Calculated properties

Compound  Symmetry  System  Theory  Remark  Result  measured
Pb₉Nb₅Se₁₉  Amm2  treated as non-magnetic  r2SCAN+rVV10  -  average volume per atom 25.3 Å³ per atom  -
ScTi₈O₆  P2/m  -  DFT (r2SCAN)  -  ΔE_f -2.36 eV atom⁻¹  -
(010)-oriented Ag₂SiSe₃ surface  Cmc2₁  -  r2SCAN+rVV10  -  surface energy per unit area 0.33 J m⁻²  -
LiBiIn₄Al₄F₃₀  P-1  -  r2SCAN+rVV10  -  calculated density 4.66 g/cm^3; energy relative to competing phases 23 meV atom⁻¹; atomization energy per atom 4.56 eV atom⁻¹  -
LiSm₂Ni₂  P4/mbm  -  DFT (PBEsol)  -  bulk modulus 63 GPa  -
Ta₂SiC  P6₃/mmc  -  DFT (r2SCAN)  -  rigidity modulus 120 GPa; modulus of elasticity in tension 309 GPa  -
LiTi₁₆Ta₅C₁₄O₉  P31m  -  DFT (r2SCAN)  -  calculated density 6.68 g/cm^3; atomization energy per atom 7.17 eV atom⁻¹; DOS at the Fermi level 0.245 per eV per atom  -
FrMgSb  P4/nmm  -  DFT (r2SCAN)  -  ΔE_f -0.70 eV atom⁻¹  -
Cs(H2S)(SeH)  Pnma  -  hybrid DFT (HSE06)  -  average volume per atom 24.4 Å³ per atom  -
Nb2AuC  R-3m  (0001) surface  DFT (r2SCAN)  on (0001), next to Au  energy barrier for dissociating gaseous H₂O on the surface (r²SCAN) 1.45 eV; kinetic barrier to dissociation of surface-bound H₂O with the r2SCAN meta-GGA 1.72 eV; E_TS(H₂O dissociation, r²SCAN) 1.45 eV; dissociative chemisorption energy of H₂O with fragments on neighbouring sites at the r²SCAN level 1.02 eV  -
LaInTiO₅  Pnma  -  DFT (r2SCAN)  -  ΔE_f -2.98 eV atom⁻¹  -
La3CuSiSe7  P63  -  r2SCAN+rVV10  -  magnetic moment 0.00 μB per atom  -
Nb₉Ni₁₁Sn₁₁  C2  -  DFT (r2SCAN)  -  bulk modulus 139 GPa  -
(113)-oriented W₃CoB₃ surface  Cmcm  treated as non-magnetic  DFT (r2SCAN)  -  surface energy per unit area 3.20 J m⁻²  -
Sc2CuAl3  R-3m  (21-31) surface  DFT (r2SCAN)  -  work function 3.70 eV  -
Sr₅Al₂Sb₆  Pbam  -  r2SCAN+rVV10  -  weighted surface energy of the Wulff shape 0.74 J m⁻²; percentage area of the main crystallographic form in the equilibrium habit 35 %; particle flatness (Wulff model) 1.17; particle elongation (Gibbs–Wulff construction) 1.02; sphericity of the Wulff shape 0.93; energy of formation of a 5 nm nanocrystal -0.799 eV atom⁻¹  -
(011)-oriented La₂W₂O₉ surface  P2₁/c  -  DFT (r2SCAN)  perhaps lowered by a distortion  surface energy per unit area 0.94 J m⁻²  -
Ag2GeO3  I4/m  -  DFT (r2SCAN)  -  ΔE_f -0.92 eV atom⁻¹  -
Ag3CdGa2Te6  Pm  (100) surface, slab: large  the study of adsorption in BEEF-vdW (on RPBE's structures)  -  BEEF-vdW ensemble standard deviation of the COOH adsorption energy 0.23 eV; BEEF-vdW ensemble standard deviation of the HCOO adsorption energy 0.27 eV; Bayesian error estimate σ for the difference in COOH and HCOO adsorption energies (BEEF-vdW) 0.16 eV  -
yttrium sulfofluoride  P2₁3  -  r2SCAN+rVV10  -  average volume per atom 18.6 Å³ per atom  YSF (P63/mmc): volume 19.75 Å³/atom (diffraction)
SrCa₂Br₂F₄  I4/mmm  -  DFT (r2SCAN)  -  ΔE_f -3.61 eV atom⁻¹  -
Li2ZnMo2O8  R3  -  r2SCAN+U  -  ΔE_f -2.04 eV atom⁻¹  -
LiCoV₄O₈  Imm2  -  r2SCAN+U  -  average volume per atom 10.4 Å³ per atom  -
BaRhAl4  Pmma  -  DFT (r2SCAN)  -  magnetic moment 0.00 μB per atom  -